DFT results

When Al2CHfN2 (space group I4/mmm, #139) is calculated with DFT (PBEsol), the average DOS within approximately ±0.2 eV of the Fermi level is 0.028 states/eV per atom.

When zirconium nitride (ZrN) (space group Fm-3m, #225) (at the lattice parameters of InN) is calculated with DFT (PBE), the average DOS within approximately ±0.2 eV of the Fermi level is 0.375 states/eV per atom, the Fermi velocity averaged over the Fermi surface is 9.366 10⁵ m/s, the isotropic shear modulus μ (Hill approximation) is 116.5 GPa, the aggregate Young's modulus Y (VRH) is 282.2 GPa, the c11 is 333.4 GPa and the c12 is 77.59 GPa. When unstrained ZrN (Fm-3m) is measured, the C11 is 471 GPa (295 K, neutron scattering) and the C12 is 88 GPa (295 K, neutron scattering). When unstrained ZrN (NaCl type, Fm-3m) is measured, the shear modulus is 159 GPa. When unstrained ZrN (fcc, Fm-3m) is measured, the Young's modulus is 510 GPa.

We ran r²SCAN+D4 on AsBGaSb (space group Pmm2, #25) (uniaxial strain ∥ [100]: +3%, transverse dimensions constant) (remark: doubtful) and found that its average DOS within approximately ±0.2 eV of the Fermi level is 0.036 states/eV per atom.

We ran DFT (PBE) on V6BiSb (space group P-6m2) (+3% biaxial strain in the (11-20) plane, other dimensions held) and found that its average DOS within approximately ±0.2 eV of the Fermi level is 0.838 states/eV per atom, its energy relative to the unstrained structure is 22.46 meV atom⁻¹ and its avg. in-plane stress (+ = tension) is 7.365 GPa.

When Al2C2La3Mn3 (space group P-4m2, #115) (under an applied pressure of 12 GPa) is calculated with DFT-LDA, the average DOS within approximately ±0.2 eV of the Fermi level is 0.833 states/eV per atom, the spin polarisation near the Fermi level is -18.49 % and the max. atomic spin moment ms is 2.546 μB.

We ran PBE+D3(BJ) on BiS2Se2Ta (space group Cm, #8) ([010] axis strained uniaxially by +3%) and found that its average DOS within approximately ±0.2 eV of the Fermi level is 0.245 states/eV per atom, its energy relative to the unstrained structure is 5.723 meV atom⁻¹ and its uniaxial tensile stress (negative in compression) is 2.540 GPa.

We ran r2SCAN meta-GGA on GaMn3 (space group Pm-3n, #223) ([111] axis strained uniaxially by -0.5%) and found that its average DOS within approximately ±0.2 eV of the Fermi level is 0.430 states/eV per atom, its spin polarisation near the Fermi level is -12.39 % and its max. atomic spin moment ms is 3.761 μB. Measurements on unstrained GaMn3 (D0_22, I4/mmm) find an ordered moment of 3.29 μB (for Mn, 2b site, total magnitude, tilted 21 deg from c-axis, neutron diffraction).

We ran DFT (PBEsol) on IrPtW2 (space group Pmm2, #25) and found that its average DOS within approximately ±0.2 eV of the Fermi level is 0.475 states/eV per atom and its Fermi velocity averaged over the Fermi surface is 5.514 10⁵ m/s.